Within r2SCAN+U+rVV10, sodium ferrite (Pmmn, No. 59) is found to have a highest magnetic moment on any atom of 3.91 μB, a magnetization of 0.00 T and an E(lowest non-FM order) − E(FM) of -59.8 meV per magnetic atom. Experiment gives NaFeO2 (R-3m) a saturation moment per atom of 1.25 μB (in a saturating field, pulsed-field magnetization to 25 T). Experiment gives NaFeO2 (β, Pna21) an ordered moment of 4.2 μB (for Fe, 290 K). Within r2SCAN, Ag2BiCu4O8 (C2/m, No. 12) (remark: the magnetic order is undecided) is found to have a highest magnetic moment on any atom of 0.52 μB, a magnetization of 0.05 T, an absolute value of the spin polarization at EF of 58 % and an E(lowest non-FM order) − E(FM) of -1 meV per magnetic atom.